According to r²SCAN, La4HfAs5 [I4, No. 79] has an average DOS within approximately ±0.2 eV of the Fermi level of 0.233 states/eV per atom.
At the HSE level, the (1 0 0) facet of In4SbTe3 [I4/mmm, No. 139] (slab thickness = 12.3 Å) shows an average DOS within approximately ±0.2 eV of the Fermi level of 0.303 states/eV per atom.
At the DFT-LDA level, the (11-20) facet of MgTi4InN2 [P-6m2, No. 187] (slab thickness = 7.6 Å) shows an average DOS within approximately ±0.2 eV of the Fermi level of 0.805 states/eV per atom.
According to GGA-PBEsol, Mo2CoNi2Si4 [P-3m1, No. 164] has an average DOS within approximately ±0.2 eV of the Fermi level of 0.947 states/eV per atom.
At the r²SCAN level, the (101) surface of TbTi2Ga4 [I4/mmm] (8.4 Å film) (remark: doubtful: the cell isn't fully relaxed) shows an average DOS within approximately ±0.2 eV of the Fermi level of 0.583 states/eV per atom, a spin polarization near the Fermi level of 0.55 % and a largest local spin magnetic moment μ_spin of 6.114 μ_B.
At the MS0 level, the (10-10) facet of Nb2IrAl3 [P63/mmc, No. 194] (slab thickness = 13.4 Å) shows an average DOS within approximately ±0.2 eV of the Fermi level of 0.462 states/eV per atom.
At the r²SCAN level, Hf2NiCu3Al2 [P3m1, No. 156] shows an average DOS within approximately ±0.2 eV of the Fermi level of 0.370 states/eV per atom.
According to r²SCAN, Y3RhPd2InSn2 [Amm2, No. 38] has an average DOS within approximately ±0.2 eV of the Fermi level of 0.477 states/eV per atom.
At the WC+SOC level, the (11-20) facet of InGaTe [P3m1, No. 156] (slab thickness = 10.4 Å) shows an average DOS within approximately ±0.2 eV of the Fermi level of 0.308 states/eV per atom.
At the HSE level, the (10-10) surface of Ti3ZnN [P63/mmc] (19.6 Å film) shows an average DOS within approximately ±0.2 eV of the Fermi level of 0.344 states/eV per atom.
According to HSE, CaMnFeGe2 [I-4m2, No. 119] has an average DOS within approximately ±0.2 eV of the Fermi level of 0.275 states/eV per atom, a spin polarization near the Fermi level of 22.12 % and a largest local spin magnetic moment μ_spin of 3.692 μ_B.
According to r2SCAN+SOC, the (110) surface of Ta2Mo3 [P4/mmm] (4.5 Å film) (remark: doubtful) has an average DOS within approximately ±0.2 eV of the Fermi level of 1.259 states/eV per atom.
At the rMS-RPBEl level, the (1 0 0) facet of Zr5FePt2 [Pbam, No. 55] (slab thickness = 10.7 Å) shows an average DOS within approximately ±0.2 eV of the Fermi level of 0.794 states/eV per atom.
In experiments on Mn2PtPd (L1_0 (CuAu-I type), Pt/Pd disordered, P4/mmm), the ordered moment is 4.093 μB (for Mn, 296 K, neutron powder diffraction). At the MS1 level, Mn2PtPd [Pmmm] (remark: not the ground state) shows an average DOS within approximately ±0.2 eV of the Fermi level of 0.276 states/eV per atom, an average v_F of 8.283 10⁵ m/s, a spin polarization near the Fermi level of -11.41 % and a largest local spin magnetic moment μ_spin of 4.044 μ_B.
At the r²SCAN level, the (1 0 0) facet of Ru3Rh [Imm2, No. 44] (slab thickness = 6.7 Å) shows an average DOS within approximately ±0.2 eV of the Fermi level of 1.221 states/eV per atom.
According to HISS, a (10-10)-cut slab of Pd4Cu3Ga2 (roughly 7 angstroms thick, using the ordered phase's crystallographic axes) has an average DOS within approximately ±0.2 eV of the Fermi level of 0.242 states/eV per atom.
At the HSE level, Fe4CoGa [P4/mmm] shows an average DOS within approximately ±0.2 eV of the Fermi level of 0.360 states/eV per atom, a spin polarization near the Fermi level of -39.21 % and a largest local spin magnetic moment μ_spin of 3.145 μ_B.
At the HISS level, a (100)-cut slab of Co3PtPd2 (slab thickness of about 11 Å, indexed in the ordered cell, Pd atoms nearest the surface replaced with Cu) shows an average DOS within approximately ±0.2 eV of the Fermi level of 0.247 states/eV per atom, a spin polarization near the Fermi level of -15.53 % and a largest local spin magnetic moment μ_spin of 2.390 μ_B.
At the HSE level, FrCuAs [C2/m, No. 12] shows an average DOS within approximately ±0.2 eV of the Fermi level of 0.299 states/eV per atom.
According to HSE, the (101) surface of HfPd4Zn5 [P4/mmm] (6.0 Å film) has an average DOS within approximately ±0.2 eV of the Fermi level of 0.401 states/eV per atom.
At the r²SCAN level, the (11-20) surface of Ti2V2CN3 [R-3m] (7.4 Å film) shows an average DOS within approximately ±0.2 eV of the Fermi level of 0.553 states/eV per atom.
At the rMS-RPBEl level, Mg2YPd4Al [R-3m] shows an average DOS within approximately ±0.2 eV of the Fermi level of 0.404 states/eV per atom.
According to optPBE-vdW, Sc3CP [Cmcm] has an average DOS within approximately ±0.2 eV of the Fermi level of 0.850 states/eV per atom.
According to r²SCAN, the (1 0 0) facet of BaAu [Pnma, No. 62] (slab thickness = 12.4 Å) has an average DOS within approximately ±0.2 eV of the Fermi level of 0.771 states/eV per atom.
According to r²SCAN, the (11-20) facet of SnC [R-3m, No. 166] (slab thickness = 5.3 Å) has an average DOS within approximately ±0.2 eV of the Fermi level of 0.336 states/eV per atom.
At the HSE level, Cu4Zn3Al2 [P-3m1, No. 164] shows an average DOS within approximately ±0.2 eV of the Fermi level of 0.138 states/eV per atom.
According to r²SCAN, V2WMo2 [R-3m, No. 166] has an average DOS within approximately ±0.2 eV of the Fermi level of 0.557 states/eV per atom.
According to HSE, the (0 0 1) facet of Mo5Al3 [I4/mcm, No. 140] (slab thickness = 4.4 Å) has an average DOS within approximately ±0.2 eV of the Fermi level of 0.534 states/eV per atom.
At the r²SCAN level, the (11-20) facet of RhNi2Te6 [P-31m, No. 162] (slab thickness = 6.7 Å) shows an average DOS within approximately ±0.2 eV of the Fermi level of 0.678 states/eV per atom.
At the DFT-LDA level, the (0 0 1) facet of GaAl2PAs2 [Immm, No. 71] (slab thickness = 5.7 Å) shows an average DOS within approximately ±0.2 eV of the Fermi level of 0.543 states/eV per atom.
At the GGA-PBEsol level, the (0 1 0) facet of Ca2Zn3In [Cm, No. 8] (slab thickness = 9.1 Å) shows an average DOS within approximately ±0.2 eV of the Fermi level of 0.660 states/eV per atom.
At the r2SCAN+rVV10 level, Ca6ZnAl [I4/mmm, No. 139] shows an average DOS within approximately ±0.2 eV of the Fermi level of 0.741 states/eV per atom.